- Sn₇Ge₄Si (space group P3m1): OFR2 (remark: doubtful: it includes the strain energy of another functional's geometry) energy of formation 0.1 eV per atom
- PbCdS2 (space group P3m1): PET-MAD-S 1.6 (machine-learned potential) energy of formation -0.6 eV per atom
- W₂AlPt (space group Pmmm): PBEsol energy of formation -0.1 eV per atom
- Mg₅Zn₃ (space group Cmmm): PET-MAD-S 1.6 (machine-learned potential) energy of formation -0.1 eV per atom
- Cr₂HfZr₂S₈ (space group C2/m): LDA (remark: doubtful: it includes the strain energy of another functional's geometry) energy of formation -1.3 eV per atom
- HfZrRh₄ (space group F4̄3m): SevenNet-l3i5 (machine-learned potential) energy of formation -0.6 eV per atom
- CoNb2O6 (space group P42/mnm): HSE06 energy of formation -2.5 eV per atom
- WPbO₄ (space group P2₁3): r2SCAN energy of formation -2.1 eV per atom [expt.: WPbO4 (I41/a): formation enthalpy -1121 kJ/mol (298 K, Kubaschewski's thermochemical tables)]
- Hf₂TaWS₈ (space group P3m1): r2SCAN-L (remark: doubtful: it includes the strain energy of another functional's geometry) energy of formation -1.3 eV per atom
- In2TiSe3 (space group P21/m): vdW-DF2 (remark: doubtful: it includes the strain energy of another functional's geometry) energy of formation -0.8 eV per atom
- Pt₃In₇ (space group Im3̄m): r2SCAN energy of formation -0.5 eV per atom
- Sc₄YN₅ (space group I4/m): MACE-MPA-0 (machine-learned potential) energy of formation -1.9 eV per atom